{"formula": "CdInAlSiP4", "sg": "Pc", "xc": "HSEsol", "calculated lowest direct bandgap [eV]": 2.10, "volumetric mass density [g/cm³]": 3.90}
{"formula": "sphalerite (ZnS)", "xc": "r2SCAN+rVV10", "calculated lowest direct bandgap [eV]": 2.70, "expt.": "band gap 3.6 eV (β, 0 K)"}
{"formula": "PtSn3O8", "sg": "Cmmm", "xc": "HSE06", "calculated lowest direct bandgap [eV]": 2.88, "calculated fundamental gap including spin–orbit effects [eV]": 2.95, "volumetric mass density [g/cm³]": 8.04, "energy relative to the most stable decomposition products [meV atom⁻¹]": 6}
{"formula": "HgZn2S3", "sg": "Fdd2", "xc": "HSE06", "calculated lowest direct bandgap [eV]": 2.11}
{"formula": "GeSi8As7", "sg": "P2/m", "xc": "r2SCAN0", "calculated lowest direct bandgap [eV]": 2.08, "volumetric mass density [g/cm³]": 3.54, "energy relative to the most stable decomposition products [meV atom⁻¹]": 31}
{"formula": "AlNbO3", "sg": "Pca21", "xc": "HSE06", "calculated lowest direct bandgap [eV]": 2.24}
{"formula": "Li2Ca5Si4S8", "sg": "P-3m1", "xc": "HSE06", "calculated lowest direct bandgap [eV]": 1.65}
{"formula": "LiAgCdSnSe2S2", "sg": "C2", "xc": "HSE06", "calculated lowest direct bandgap [eV]": 1.99}
{"formula": "witherite (BaCO3)", "sg": "Pnma", "xc": "HSE06", "calculated lowest direct bandgap [eV]": 6.29, "calculated fundamental gap including spin–orbit effects [eV]": 6.29, "volumetric mass density [g/cm³]": 4.25, "energy relative to the most stable decomposition products [meV atom⁻¹]": -400, "expt.": "density 4.29 g/cm³ (witherite)"}
{"formula": "Sn2GeTe3", "sg": "Cmc21", "xc": "HSE06", "calculated lowest direct bandgap [eV]": 1.01}
{"formula": "(C2H6)(CH4)(AsClF2)·2HF", "sg": "P1", "xc": "r2SCAN+rVV10", "calculated lowest direct bandgap [eV]": 4.97}
{"formula": "CuAlGeSiAs4", "sg": "I-4", "xc": "HSE06", "calculated lowest direct bandgap [eV]": 1.19, "energy relative to the most stable decomposition products [meV atom⁻¹]": -2}
{"formula": "Li2ZnGa2O5", "sg": "Cmc21", "xc": "HSE06", "calculated lowest direct bandgap [eV]": 4.09, "volumetric mass density [g/cm³]": 4.54}
{"formula": "ZnWO3F2", "sg": "Pmma", "case": "ISPIN = 1", "xc": "r2SCANh", "calculated lowest direct bandgap [eV]": 1.44, "volumetric mass density [g/cm³]": 5.57}
{"formula": "Mg2Al2C2S", "sg": "R-3m", "xc": "HSE06+D3", "calculated lowest direct bandgap [eV]": 3.70, "volumetric mass density [g/cm³]": 3.03, "energy relative to the most stable decomposition products [meV atom⁻¹]": 34}
{"formula": "TlAlSe3", "sg": "Cc", "xc": "HSE06", "calculated lowest direct bandgap [eV]": 1.51}
{"formula": "BaPt", "sg": "Fm-3m", "xc": "HSE06", "calculated lowest direct bandgap [eV]": 0.49, "calculated fundamental gap including spin–orbit effects [eV]": 0.40, "volumetric mass density [g/cm³]": 8.35, "energy relative to the most stable decomposition products [meV atom⁻¹]": 156}
{"formula": "AcZrNbO6", "sg": "C2/m", "xc": "PBE0", "calculated lowest direct bandgap [eV]": 6.19, "volumetric mass density [g/cm³]": 6.24}
{"formula": "Na3Sc2V3O12", "sg": "Ia-3d", "xc": "HSE06", "calculated lowest direct bandgap [eV]": 4.80}
{"formula": "BPH4", "sg": "Pmn21", "xc": "HSE06", "calculated lowest direct bandgap [eV]": 6.00}
{"formula": "Ag2CuTaS4", "sg": "Pmn21", "xc": "HSE06", "calculated lowest direct bandgap [eV]": 2.36}
{"formula": "CuHg2GaS4", "sg": "I-42m", "xc": "HSE06", "calculated lowest direct bandgap [eV]": 1.11, "calculated fundamental gap including spin–orbit effects [eV]": 1.09, "volumetric mass density [g/cm³]": 6.18, "energy relative to the most stable decomposition products [meV atom⁻¹]": 19}
{"formula": "ZnAl4ON4", "sg": "R3m", "xc": "r²SCAN", "calculated lowest direct bandgap [eV]": 3.37}
{"formula": "BePO2N", "sg": "P21", "xc": "HSE06", "calculated lowest direct bandgap [eV]": 7.79}
{"formula": "Rb3Hf3Ge3TaO16", "sg": "R3m", "xc": "r2SCANh", "calculated lowest direct bandgap [eV]": 5.35, "volumetric mass density [g/cm³]": 4.44}
{"formula": "GaAsHI", "sg": "P3m1", "xc": "HSE06", "calculated lowest direct bandgap [eV]": 1.06, "calculated fundamental gap including spin–orbit effects [eV]": 0.73}
{"formula": "BP", "sg": "P63mc", "xc": "HSE06", "calculated lowest direct bandgap [eV]": 4.01, "volumetric mass density [g/cm³]": 3.00, "energy relative to the most stable decomposition products [meV atom⁻¹]": -300, "expt.": "BP (F-43m): smallest direct gap 4.25 eV (film, photo- and electroreflectance); BP (diamond-like, F-43m): density 2.966 g/cm³"}
{"formula": "CuCdAlS3", "sg": "Cm", "xc": "HSE06", "calculated lowest direct bandgap [eV]": 1.94, "volumetric mass density [g/cm³]": 3.99, "energy relative to the most stable decomposition products [meV atom⁻¹]": 30}
{"formula": "ZrSnTe3", "sg": "Pnma", "xc": "HSE06", "calculated lowest direct bandgap [eV]": 0.66, "volumetric mass density [g/cm³]": 5.74, "energy relative to the most stable decomposition products [meV atom⁻¹]": 11}
{"formula": "Cs2Sn2Te3", "sg": "I213", "xc": "HSE06", "calculated lowest direct bandgap [eV]": 1.26}
{"formula": "ScInO3", "sg": "R3c", "xc": "r2SCANh", "calculated lowest direct bandgap [eV]": 4.38, "volumetric mass density [g/cm³]": 5.69, "energy relative to the most stable decomposition products [meV atom⁻¹]": 46}
{"formula": "CH2O2F2·HF", "sg": "P-1", "xc": "r2SCAN0", "calculated lowest direct bandgap [eV]": 10.81, "volumetric mass density [g/cm³]": 1.97, "energy relative to the most stable decomposition products [meV atom⁻¹]": 63}